Computed values

Formula; Space group; System; Theory; Remark; Result; observed
Sn2SiGeO8; I-4m2, no. 119; -; DFT (r2SCAN); -; cell volume per atom 11.0 Å^3/atom; -
YCu3P2; P-3m1, no. 164; -; hybrid DFT (HSE06); -; bulk modulus 114 GPa; -
As3AlN3P; P3m1, no. 156; -; MACE-MPA-0 (machine-learned potential); -; formation energy from the elements 0.14 eV per atom; -
Ta2WAl9; Fmmm; -; hybrid DFT (HSE06); doubtful: it includes the strain energy of another functional's geometry; formation energy from the elements -0.31 eV per atom; -
SnSi7Ge2; Cm, no. 8; -; HSE12; -; cell volume per atom 21.8 Å^3/atom; -
WMoN; P4/nmm, no. 129; on the lattice of VMoN; DFT (r2SCAN); without LO-TO splitting; highest optical phonon frequency at Γ 597 1/cm; -
indium phosphide (InP); -; +1% biaxial strain in the (110) plane; Vashishta (force field); without LO-TO splitting; highest optical phonon frequency at Γ 313 1/cm; unstrained InP (zincblende, F-43m): highest zone-centre phonon 308.2 cm⁻¹ (4.2 K, quoted from earlier work)
KNaHfF6; P312; -; SevenNet-0 (machine-learned potential); -; bulk modulus 21 GPa; -
La2InCd; P4/mmm, no. 123; -; SCAN+rVV10; -; computed band-gap energy 0.00 eV; -
Mg4Mn4Sn3Ge; I4mm, no. 107; -; PET-OMat-S (machine-learned potential); -; formation energy from the elements -0.06 eV per atom; -
Nb5Cr; Cmmm, no. 65; -; DFT-PBEsol; without LO-TO splitting; highest optical phonon frequency at Γ 247 1/cm; -
ScCu3AuSn; R3m, no. 160; -; PET-MAD-S 1.6 (machine-learned potential); -; elastic-constant Debye temperature TD 256.2 K; -
L12 titanium trialuminide; -; +1% uniaxial strain along [110]; DFT (LDA); -; cell volume per atom 15.0 Å^3/atom; -
Hf3SiO8; Immm, no. 71; -; DFT-PBEsol; -; formation energy from the elements -3.33 eV per atom; -
Cs3LiMoWO8; P3m1, no. 156; -; rSCAN; -; conduction-band effective mass 2.66 m_e; -
lithium rubidium sulfate (RbLiSO4); F-43m, no. 216; -; MACE-MPA-0 (machine-learned potential); -; cell volume per atom 17.0 Å^3/atom; RbLiSO4 (P21/c): volume 15.06 Å³/atom (diffraction)
tantalum dioxyfluoride (TaO2F); Imma, no. 74; -; hybrid DFT (HSE06); doubtful: it includes the strain energy of another functional's geometry; formation energy from the elements -3.12 eV per atom; -
SrCuNiZn2; Cmcm, no. 63; on the lattice of SrNiAuZn2; DFT (r2SCAN); without LO-TO splitting; highest optical phonon frequency at Γ 180 1/cm; -
InBiCl6; P312, no. 149; -; BEEF-vdW; without LO-TO splitting; highest optical phonon frequency at Γ 242 1/cm; -
Al3As2Bi; Imm2, no. 44; -; MACE-MPA-0+D3(BJ) (machine-learned potential); -; formation energy from the elements -0.18 eV per atom; -
AuIn; P4/nmm; -; optB88-vdW; -; average DOS within approximately ±0.4 eV of the Fermi level 0.360 states/eV per atom; -
Fe5Ir; C2/m, no. 12; -; hybrid DFT (HSE06); -; cell volume per atom 12.8 Å^3/atom; -
SnGe5; P3m1, no. 156; at 3 GPa; DFT (LDA); -; cell volume per atom 22.7 Å^3/atom; -
half-Heusler TiPtSn; -; -; DFT (r2SCAN); -; bulk modulus 152 GPa; -
tungsten (W); P6/mmm, no. 191; -; hybrid DFT (HSE06); without LO-TO splitting; highest optical phonon frequency at Γ 168 1/cm; -
Au6CdAg; Cmmm, no. 65; -; DFT-PBEsol; -; average DOS within approximately ±0.2 eV of the Fermi level 0.277 states/eV per atom; -
Cr3FeAl4; P4/mmm, no. 123; -; hybrid DFT (HSE06); "not the ground state; doubtful; without LO-TO splitting"; highest optical phonon frequency at Γ 329 1/cm; -
WNbC2; Amm2, no. 38; -; DFT (r2SCAN); -; formation energy from the elements -0.23 eV per atom; -
BaMgPdZn; Cm, no. 8; -; r2SCAN+SOC; -; average DOS within approximately ±0.4 eV of the Fermi level 0.529 states/eV per atom; -
Ga2SeTe2; Cc, no. 9; -; GAM; -; cell volume per atom 33.3 Å^3/atom; -
Ta2W3Ti2; R-3m; -; DFT (r2SCAN); -; "density 14.50 g cm⁻³; ⟨dNN⟩ 2.718 angstrom; cell length a 4.564 angstrom; lattice parameter c 19.22 angstrom; average Ti-site bond length (8 nearest neighbors) 2.787 angstrom"; -
La2ScInO6; R-3, no. 148; -; hybrid DFT (HSE06); -; "density 6.510 g cm⁻³; ⟨dNN⟩ 2.144 angstrom; cell length a 5.813 angstrom; lattice parameter c 13.95 angstrom; average Sc-site bond length (6 nearest neighbors) 2.087 angstrom"; -